Benchmark for Ba4FeGa2S6F4 (Pnma)

Volume
- calculated, r²SCAN: 21.54 Å³/atom
- experiment: 21.54 Å³/atom (293 K, diffraction)